- Mn₂N (P6₃/mmc), at a pressure of 2 GPa: HISS density of electronic states g(E) within roughly 0.2 eV on either side of the Fermi level 0.303 states/eV per atom
- Al3Ge (Pm-3m): PBEsol+D3(BJ) lowest Γ-point phonon frequency excluding acoustic modes (imaginary reported as negative) 101.8 cm^-1
- TiGe (Pnma): DFT (PBEsol) (remark: doubtful) electron-phonon coupling parameter 0.099, electron mean free path at 300 K 16.07 nm
- Ba₃Lu₄O₉ (R32), +3.6% shear deformation between [11-20] and [1-100]: hybrid DFT (HSE06) theoretical smallest direct gap 4.696 eV; vs measured: unstrained Ba3Lu4O9 (R3): band gap = 5.64 eV (powder, diffuse reflectance)
- Sc6AlN7 (I4/mmm): PET-OMAD-S (machine-learned potential) (remark: without LO-TO splitting) highest-frequency Γ mode without LO–TO splitting 770 cm^-1
- LiGaSn (Fmmm): DFT (PBEsol) V/N 21.1 Å³ per atom
- Nb₂MoRu (Fm-3m): MS2 enthalpy of formation -0.24 eV per atom
- Ca₄ZnHg₃As₄ (P1): PET-MAD-S 1.6+D3(BJ) (machine-learned potential) V/N 24.3 Å³ per atom